First-principles data

Within r²SCAN+rVV10, ZnNiNa2O4 (space group P2/m) (+2.4% uniaxial strain along [100]) is found to have a cell volume per atom of 10.1 Å^3/atom.
NbRu3 (space group I4/mmm) was studied in r²SCAN+SOC, where its cell volume per atom equals 14.6 Å^3/atom.
BaHfF6 (space group R-3m) was studied in r2SCAN, where its cell volume per atom equals 15.4 Å^3/atom.
ZrZnAg2 (space group I-4m2) was studied in PBEsol, where its cell volume per atom equals 17.0 Å^3/atom.
Within r2SCAN, CaNb2O6 (space group C2/m) (+0.5% biaxial strain in the (001) plane) is found to have a cell volume per atom of 13.8 Å^3/atom. As measured, unstrained CaNb2O6 (Pbcn) has a volume of 12.41 Å³/atom (diffraction).
Within vdW-DF-cx, CaN2Cl2 (space group C2/m) (+0.8% biaxial strain in the (001) plane) is found to have a cell volume per atom of 25.9 Å^3/atom.
Cu4PtNb (space group F-43m) was studied in r2SCAN, where its cell volume per atom equals 12.8 Å^3/atom.
Within HSE06, RhCoNb10 (space group C2/m) (-3% biaxial strain in the (100) plane) is found to have a cell volume per atom of 16.4 Å^3/atom.